Simulation summary

PBE predicts that Cs<sub>2</sub>O in R-3m (remark: doubtful) has a cell parameter along the c axis of 22.43 Å. As measured, Cs2O (R-3m) has c = 18.819 Å (anti-CdCl2 type).
PBEsol predicts that wurtzite GaAs has a cell parameter a of 3.988 Å, a cell parameter along the c axis of 6.574 Å, a D<sub>calc</sub> of 5.305 g/cm³, a mean nearest-neighbour distance of 2.447 Å, a shortest Ga–neighbor distance in the first coordination shell of 2.447 Å and a longest Ga bond length in the first coordination shell of 2.459 Å. Experimentally, it has a = 3.989, c = 6.564 Å (powder). Experimentally, GaAs (cubic, F-43m) has a density of 5.35 g/cm³.
LDA predicts that orthorhombic SnAg<sub>3</sub> (+1.6% uniaxial strain along [001]) has a theoretical E<sub>gap</sub> of 0.00 eV. Experiment gives unstrained SnAg3 (Pmmn) a band gap of 0 eV (a metal, no gap).
PBE+U gives HfNi<sub>5</sub>La<sub>3</sub>O<sub>14</sub> in P321 a volume per atom of 13.4 Å³ per atom.
PBE predicts that InHf<sub>2</sub>C MAX phase (+2.4% uniaxial strain along [1-100], other dimensions held) has a theoretical E<sub>gap</sub> of 0.00 eV. Experiment gives unstrained InHf2C (211 MAX phase, P63/mmc) a band gap of 0 eV (a metal, no gap).
PBEsol predicts that VPO<sub>5</sub> in C2/m (+3% shear strain between [010] and [100]) has a hole eff. mass (directional harmonic avg.) of 2.315 m_e, a strain energy of 0.349 meV atom⁻¹ and a shear stress of 0.300 GPa.
PBE gives GaAlN2 in P3m1 (remark: without LO-TO splitting) an ω<sub>max</sub>(Γ) of 685 cm⁻¹.
HSE06 gives ScSrGeH in P3m1 (on the lattice of SrAlGeH) a theoretical E<sub>gap</sub> of 1.51 eV.